DFT results

Within r2SCAN0, Ca2ZnO3 (Immm) (on the lattice of Sr2ZnO3) is found to have a computed Eg of 3.47 eV.
Nb1 Si1 Ti1 (No. 69) was studied in DFT-PBEsol, where its DOS within ~0.2 eV of EF equals 0.689 states/eV per atom, its isotropic shear modulus μ (Hill approximation) equals 116.2 GPa, its Young's modulus (Voigt–Reuss–Hill average) equals 285.5 GPa, its direction-averaged Drude plasma frequency equals 3.657 eV, its ρ0λ averaged over transport directions equals 13.45 10⁻¹⁶ Ω m² and its Poisson's ratio (Voigt–Reuss–Hill average) equals 0.229.
Within DFT-HSE06, Sn4SSe2Te (Cmmm) is found to have a volume per atom of 27.6 Å³ per atom.
Al2 O5 Si1 (No. 63) was studied in DFT-HSE06, where its computed Eg equals 7.66 eV. When Al2 O5 Si1 (Pnma) is measured, the band gap is 9.1 eV (single crystal, XPS valence edge plus core-level electron energy loss onset).
Within HISS, Mo1 Pt2 W1 (No. 47) is found to have a DOS within ~0.2 eV of EF of 0.524 states/eV per atom, an average vF of 5.065 10⁵ m/s, an isotropic shear modulus μ (Hill approximation) of 173.0 GPa, a Young's modulus (Voigt–Reuss–Hill average) of 442.9 GPa, a Poisson's ratio (Voigt–Reuss–Hill average) of 0.280 and an isotropic aggregate VP of 5.507 km s⁻¹.
Within r2SCAN+rVV10, Al3 Ge3 Nb2 Ni4 (No. 139) (at a pressure of 5 GPa) is found to have a computed Eg of 0.00 eV.
Be2 Cu1 Ga1 Se4 (No. 121) was studied in DFT-HSE06, where its lattice parameter a equals 5.373 angstrom, its c-axis lattice parameter equals 10.80 angstrom, its crystallographic density Dx equals 4.977 g cm⁻³ and its mean nearest-neighbour distance equals 2.297 angstrom.
Within optB86b-vdW, TiMnRu2 (P4/mmm) is found to have a magnetic moment of 0.80 Bohr magnetons per atom.
Within PET-MAD-S 1.6+D3(BJ) (machine-learned potential), Zn2SnO4 (Pbam) is found to have a directionally averaged lattice thermal conductivity κL at 300 K of 8.015 W/m-K and a directionally averaged lattice thermal conductivity at 300 K without isotope scattering of 8.152 W/m-K.
Within evGW0@r2SCAN, Be1 Mg3 S4 (No. 121) is found to have a computed Eg of 5.38 eV.
Cu2 O5 Sr3 (No. 71) was studied in DFT-r2SCAN, where its DOS within ~0.4 eV of EF equals 0.192 states/eV per atom.
Within LDA (VWN), Nb2TiSnS8 (P-1) (+3% uniaxial strain along [001]) is found to have a DOS within ~0.4 eV of EF of 0.422 states/eV per atom.
Within rVV10, Nb1 S2 Se2 W1 (No. 187) is found to have a volume per atom of 20.7 Å³ per atom.
Within r2SCAN+D4, Cs1 Mg1 N3 O6 (No. 146) is found to have a lowest Γ-point phonon frequency excluding acoustic modes (imaginary reported as negative) of 86.70 cm⁻¹, a relative permittivity εr (electronic contribution, averaged over directions) of 2.745, a zero-frequency electronic refractive index (directional average) of 1.657 and an optical birefringence (extraordinary minus ordinary) of -0.040.
Within DFT-r2SCAN, LaCu2BiO2Se2 (P4mm) is found to have a lowest Γ-point phonon frequency excluding acoustic modes (imaginary reported as negative) of 43.39 cm⁻¹.
F1 H1 Na1 (No. 12) was studied in PBEsol+D4, where its static relative permittivity equals 4.0.
Cu3 O4 Sr1 (No. 65) (-1% [010] uniaxial strain) was studied in DFT-PBEsol, where its magnetic moment equals 0.04 Bohr magnetons per atom.
double perovskite LiLa2NbO6 was studied in DFT-HSE06, where its lowest Γ-point phonon frequency excluding acoustic modes (imaginary reported as negative) equals 66.53 cm⁻¹.
Mo2 S7 Se1 Ta2 (No. 156) was studied in HSE06+D3(BJ), where its volume per atom equals 17.7 Å³ per atom.
Cr1 Se8 V3 (No. 164) was studied in DFT-HSE06 (remark: doubtful: it includes the strain energy of another functional's geometry), where its heat of formation equals -0.80 eV atom⁻¹.
Within DFT-PBEsol, Hg3 Se4 Te2 Zn3 (No. 8) (remark: without LO-TO splitting) is found to have a highest phonon wavenumber at q = 0 (without LO–TO splitting) of 208 cm⁻¹.
cotunnite hafnia was studied in DFT-r2SCAN, where its lowest Γ-point phonon frequency excluding acoustic modes (imaginary reported as negative) equals 83.11 cm⁻¹, its relative permittivity εr (electronic contribution, averaged over directions) equals 5.317 and its zero-frequency electronic refractive index (directional average) equals 2.306. Experiment gives HfO2 (phase not stated) an electronic permittivity of 4 (refractive index squared) and a refractive index of 1.95 (infrared).
Ca1 Se3 Sn2 (No. 164) was studied in DFT (LDA) (remark: doubtful: the gap is so narrow that the bands may be inverted), where its electron effective mass m* equals 0.14 m_e.
Within PET-OMAD-S (machine-learned potential), Ga2 S1 Se2 (No. 44) is found to have an incompressibility of 30 GPa.
Be1 Cd4 S1 Se4 (No. 44) was studied in SCAN+rVV10, where its volume per atom equals 25.1 Å³ per atom.
Within r2SCAN+D3(BJ), Ag2 Li2 S1 Se1 (No. 6) is found to have a volume per atom of 18.4 Å³ per atom.
Within DFT-r2SCAN, Cd3 S1 Te4 Zn2 (No. 8) ((010) plane strained biaxially by -3.6%) is found to have an energy relative to the unstrained structure of 20.33 meV per atom and a mean in-plane stress (negative in compression) of -2.985 GPa.
Al1 C2 K1 O6 (No. 148) was studied in vdW-DF2, where its lowest Γ-point phonon frequency excluding acoustic modes (imaginary reported as negative) equals 136.8 cm⁻¹.
Within DFT (LDA), Hg3 Mg1 S2 Se2 (No. 42) is found to have a heat of formation of -0.49 eV atom⁻¹.
BiVO4 (C2) was studied in DFT-r2SCAN, where its static relative permittivity equals 17.2. Experimentally, BiVO4 (monoclinic scheelite) has a static permittivity of 68 (ceramic, at microwave frequency).
Within DFT-r2SCAN, Ti2ZnN MAX phase (+2.4% [1-100] uniaxial strain) is found to have a lowest Γ-point phonon frequency excluding acoustic modes (imaginary reported as negative) of 83.25 cm⁻¹.
Within rigid-ion Morse (force field), Ca1 O2 Sr1 (No. 115) is found to have a mixing enthalpy with respect to F-43m CaO and F-43m SrO of 9.384 meV per atom.